Computed values

GeMgS6Y2 (space group P-6m2) / r2SCAN meta-GGA (remark: doubtful: it includes the strain energy of another functional's geometry) / E_form -1.43 eV atom⁻¹
AgIn5Se8 (space group F-43m) / PET-OMAD-S (machine-learned potential) / E_form -0.46 eV atom⁻¹
ordered PbSe0.5Te0.5 (space group P4/mmm) / MACE-MPA-0 (machine-learned potential) / E_form -0.47 eV atom⁻¹
BiCrO6V (space group P4_2nm) / PBE+U / E_form -2.00 eV atom⁻¹
tetraindium tritelluride (space group R-3m) / rVV10 / E_form -0.27 eV atom⁻¹; vs expt.: In4Te3 (Pnnm): formation enthalpy -0.3487 eV/atom (powder, 298.15 K, bomb calorimetry of the reaction with Te to InTe)
MoN2Nb (space group P-3m1) / GGA-PBEsol / E_form -0.94 eV atom⁻¹
rutile tantalum dioxide (space group P4_2/mnm) / GGA-PBEsol (remark: doubtful: it includes the strain energy of another functional's geometry) / E_form -2.63 eV atom⁻¹
NaO4VZn (space group Cmcm) / LAK (remark: doubtful: it includes the strain energy of another functional's geometry) / E_form -2.36 eV atom⁻¹